Computed values

| crystal | space group | case | functional | remark | result | experiment |
|---|---|---|---|---|---|---|
| K2PtCl6-type Rb2MoBr6 | - | - | PBEsol | - | density of electronic states g(E) within roughly 0.2 eV on either side of the Fermi level 0.574 states/eV per atom; spin polarisation of the electronic states near the Fermi level 100 %; highest spin moment of any atom 1.391 Bohr magnetons | - |
| TiPt3S3Se5 | No. 156 | - | r2SCAN+D3(BJ) | - | Voigt–Reuss–Hill shear modulus 28.88 GPa; Young's modulus (Voigt–Reuss–Hill average) 71.03 GPa; elastic tensor component C11 163.6 GPa; elastic tensor component C12 48.00 GPa; elastic tensor component C13 23.37 GPa; elastic tensor component C33 27.31 GPa | - |
| TiLi | No. 129 | - | PET-MAD-S 1.6 (machine-learned potential) | - | elastic tensor component C44 27.39 GPa; VRH Poisson's ratio 0.202; longitudinal wave speed c_L in a polycrystal 5.109 km/s; shear sound speed (polycrystalline) 3.123 km/s; Debye characteristic temperature from elastic data 387.6 K | - |
| Mn2CrB6 | No. 191 | - | MACE-MPA-0 (machine-learned potential) | - | formation energy from the elements -0.33 eV/atom | - |
| Pd4In3Sn2Sb | No. 156 | - | r2SCAN | - | formation energy from the elements -0.43 eV/atom | - |
| C22H12S4 | P-1 | at 2 GPa | rVV10 | doubtful: the cell isn't fully relaxed | m_e* 2.85 mₑ | - |
| COTe | No. 160 | uniaxial [11-20] strain of +1% | optB88-vdW | doubtful | direction-averaged hole mass m_h (harmonic mean) 1.496 mₑ | - |
| Mg3Hg2S4Te | No. 44 | - | PBEsol | - | direction-averaged hole mass m_h (harmonic mean) 0.491 mₑ | - |
| MoP2 | C2/m | - | r2SCAN | - | cell volume per atom 14.6 Å3/atom | - |
| SrLaRu2Ge2 | No. 99 | - | PET-OMAD-S (machine-learned potential) | - | formation energy from the elements -0.61 eV/atom | - |
| Pt3O8 | R-3 | - | r2SCAN | - | density of electronic states g(E) within roughly 0.4 eV on either side of the Fermi level 0.604 states/eV per atom | - |
| Nb5B6 | Cmmm | -0.8% biaxial strain in the (100) plane | PET-OMAD-S (machine-learned potential) | - | cell volume per atom 10.5 Å3/atom | - |
| FeCo5Pd | No. 160 | uniaxial [11-20] strain of -1.6% | PET-OMat-S (machine-learned potential) | - | strain energy per atom 1.967 meV atom⁻¹; uniaxial normal stress (compression negative) -3.534 GPa | - |
| MnCo2Sn | Fm-3m | +3% uniaxial strain along [110] | r2SCAN | - | net spin moment 1.31 μB per atom | unstrained MnCo2Sn (Fm-3m): saturation moment per atom 1.24 μB (low temperature compared to Tc, SQUID magnetometry) |
| Pd3AuSn6 | No. 166 | - | PBEsol | - | elastic tensor component C33 160.5 GPa; elastic tensor component C44 29.97 GPa; VRH Poisson's ratio 0.368; longitudinal wave speed c_L in a polycrystal 3.782 km/s; shear sound speed (polycrystalline) 1.729 km/s; Debye characteristic temperature from elastic data 207.6 K | - |
| BaSbAs2 | No. 12 | at 2 GPa | PET-MAD-S 1.6 (machine-learned potential) | - | cell volume per atom 28.7 Å3/atom | - |
| Ti4AgAl5 | P4/mmm | +2.4% uniaxial strain along [001] | HSE06 | - | calculated band gap 0.00 eV | - |
| Ag3AsO4 | R3c | +1% uniaxial strain along [11-20], other dimensions held | CAM-B3LYP | - | calculated band gap 4.51 eV | Ag3AsO4 (P-43n): optical gap 1.55 eV (from a Tauc plot for direct transitions, at an unstated temperature, by diffuse reflectance, on a powder) |
| ScAgZn6 | No. 123 | - | r2SCAN | - | cell volume per atom 15.6 Å3/atom | - |
| NbFe4Co | No. 216 | - | r2SCAN | doubtful | formation energy from the elements 0.05 eV/atom | - |
| Hf2MoGe2 | P4/mbm | - | PBEsol | - | density of electronic states g(E) within roughly 0.2 eV on either side of the Fermi level 0.287 states/eV per atom; Voigt–Reuss–Hill shear modulus 96.07 GPa; Young's modulus (Voigt–Reuss–Hill average) 243.3 GPa; elastic tensor component C11 273.0 GPa; elastic tensor component C12 167.7 GPa; elastic tensor component C13 107.0 GPa | - |
| Lu2NiIrAl4 | Amm2 | +3% biaxial strain in the (010) plane, other dimensions held | PBEsol | - | calculated band gap 0.00 eV | - |
| chalcopyrite AgGaTe2 | - | (001) plane strained biaxially by +0.5% | MACE-MPA-0 (machine-learned potential) | - | cell volume per atom 31.9 Å3/atom | unstrained AgGaTe2 (I-42d): volume 29.51 Å³/atom (diffraction) |
| Fe2Pd3Ni3 | Pmmm | -2% biaxial strain in the (001) plane | mBEEF | - | density of electronic states g(E) within roughly 0.2 eV on either side of the Fermi level 0.584 states/eV per atom; spin polarisation of the electronic states near the Fermi level -55.97 %; highest spin moment of any atom 3.337 Bohr magnetons | - |